First-principles data

Au5 Ca1 Li1 (No. 119) by r2SCAN -> V/N 18.8 Å³ per atom
Ca2 Ga2 S3 Se2 (No. 1) by HSE06 -> V/N 25.2 Å³ per atom
stannite CuZn$_{2}$InS$_{4}$ (No. 121) by r2SCAN -> V/N 20.4 Å³ per atom
KTaO3 (Pm-3m) by HSE06 -> V/N 12.7 Å³ per atom [experimental value: volume = 12.69 Å³/atom (298 K, diffraction)]
low-temperature argyrodite Cu$_{8}$GeS$_{6}$ by r2SCAN -> V/N 15.8 Å³ per atom [experimental value: volume = 16.14 Å³/atom (diffraction)]
C1 Co1 Tb1 (No. 131) by r2SCAN -> V/N 15.3 Å³ per atom
Cu1 Mn2 O5 (No. 15) by r²SCAN+U -> V/N 9.7 Å³ per atom
CuSbF6 (R-3) by r2SCAN -> V/N 14.9 Å³ per atom
Pd5Se2 (C2/c) by r2SCAN -> V/N 16.4 Å³ per atom
Br6 Na3 Sm1 (No. 146) by r2SCAN -> V/N 31.4 Å³ per atom
Sb2 Sn4 Zr3 (No. 5) by r2SCAN -> V/N 22.8 Å³ per atom
Sr3Cu8Sn4 (P63mc) by r2SCAN -> V/N 19.6 Å³ per atom